Computed values

At the SevenNet-0 (machine-learned potential) level, a Sn_Cu center (site 1 of 2) in Cu₃PSe₄ [Pmn2₁] (on 1 of 12 sublattice sites) shows an energy of substitution of 0.2 eV.
At the HSE06 level, a Fe_Co center in Co₄B₆O₁₃ [I4̄3m] (on 1 of 8 sublattice sites) (remark: not the ground state; doubtful) shows a calculated widest DOS gap near the Fermi level EF of 2.353 eV.
At the optB88-vdW level, the (112̄0) facet of RbCrSe₂ [R3̄m] (film thickness 5.7 Å) shows a max. atomic spin moment ms of 3.252 μB.
According to PBEsol, the (110) surface of BeOsSi [I4mm] (10.5 Å film) has a surface energy of 2.4 J m-2.
At the HSE06 level, Cu2ZnSnSe4 [I-42m] shows a calculated occupied-unoccupied gap of 0.672 eV.
According to PBEsol, Fe₃Co₅ [P3m1] has a mean density of states in a window of roughly ±0.2 eV centred on EF of 1.238 states/eV per atom, a degree of spin polarisation around EF of -13.40 %, an isotropic shear modulus μ (Hill approximation) of 110.2 GPa, a Hill-averaged Young's modulus of 284.6 GPa, a C11 of 414.3 GPa and a C12 of 190.0 GPa.
According to PET-MAD-S 1.6 (machine-learned potential), TiTe [Pnma] has an atomic volume of 22 Å^3/atom. Measurements on TiTe (P63/mmc) find a volume of 20.34 Å³/atom (diffraction).
According to LDA, Mg2Zn4GeO8 [I4/mmm] has a harmonic average of the effective mass of holes over crystal directions of 0.815 m₀.
According to PBEsol, the (001) facet of Mg₂La₃In₄ [C2/m] (film thickness 17.2 Å) has a surface energy of 0.8 J m-2.
According to HSE06, a Vac_P⁰ center (next to 2 Al and 2 In) in In₂AlP₃ [C222₁] (24-atom host supercell, chemical potentials taken from the elemental phases) (remark: doubtful: it includes the strain energy of another functional's geometry) has an energy of formation of 3.6 eV.
According to r2SCAN, CaSnTeO₆ [P312] has an atomic volume of 13 Å^3/atom.
According to PBEsol, the (110) facet of Nb₂Te [C2/m] (film thickness 10.2 Å) has a mean density of states in a window of roughly ±0.2 eV centred on EF of 0.695 states/eV per atom.